formula; space group; system; theory; remark; result; observed
Ta2Ni; I4/mmm; -; AM05; -; calculated bandgap energy 0.0 eV; Ta2Ni (C16, I4/mcm): band gap 0 eV (a metal, no gap)
Zr3GeO8; P-43m; -; rigid-ion Morse (force field); -; average volume per atom 11 Å3/atom; Zr3GeO8 (I-42m): volume 10.91 Å³/atom (diffraction)
Ba3La; P4/mmm, no. 123; -; WC; without LO-TO splitting; highest optical phonon frequency at Γ 82 cm^-1; -
CoPt2; Immm; -; HSE06; -; magnetic moment per atom 1.0 μB per atom; -
InScGaY2N5; Cm, no. 8; -; PET-MAD-S 1.6 (machine-learned potential); -; E_f -1.1 eV per atom; -
CdHg3ZnTe5; R3m, no. 160; -; PBEsol; -; calculated bandgap energy 0.0 eV; -
GaAl2BN4; I-42m, no. 121; ε_biax = -1% in the (001) plane; vdW-DF2; -; "strain energy 2.251 meV/atom; average of the two in-plane principal stresses (tension taken as positive) -3.566 GPa"; -
LiLaTe2; R-3m, no. 166; -; SevenNet-l3i5 (machine-learned potential); -; average volume per atom 31 Å3/atom; -
TiIr4; I4/m, no. 87; -; r2SCAN; -; "lattice constant a 6.081 Å; c 3.883 Å; D_calc 18.89 g/cm3; average nearest-neighbor distance ⟨d_NN⟩ 2.686 Å; Ti–neighbour distance averaged over the 12 closest atoms 2.734 Å"; -
Ge5Si2C; Cmm2; -; LDA; -; DOS near E_F (about ±0.2 eV) 0.075 states/eV per atom; -
In3SbSeS; Cmcm, no. 63; -; r2SCAN; -; E_f -0.4 eV per atom; -
BaAgAu2Ga; I-4m2, no. 119; -; HSE06; -; average volume per atom 24 Å3/atom; -
AuAlS2; C2, no. 5; -; PET-OMAD-S (machine-learned potential); -; bulk elastic modulus 33 GPa; -
AgAuCuSbSe4; I-4; -; PET-MAD-S 1.6 (machine-learned potential); -; "largest normal-mode wavenumber at the simulation cell's Brillouin-zone center 193.3 cm^-1; ΔH_mix relative to Ag2CuSbSe4 (I-42m) and Au2CuSbSe4 (I-42m) 2.475 meV/atom"; -
Na2Ni2PdSe4; C2/m, no. 12; -; r2SCAN; -; E_f -0.6 eV per atom; -
wolframite-type NiMoO4; P2/c, no. 13; ε_biax = -2% in the (010) plane; HSE06; "not the ground state; without LO-TO splitting"; highest optical phonon frequency at Γ 917 cm^-1; unstrained NiMoO4 (P2/c): highest zone-centre phonon 852 cm⁻¹ (polycrystal, 295 K, Raman spectroscopy)